Calculated properties

Formula, Space group, Theory, Mean atomic volume [Å3/atom], measured
rock-salt columbium carbide, No. 225, PET-OMAD-S (machine-learned potential), 11.0, volume = 11.16 Å³/atom (diffraction)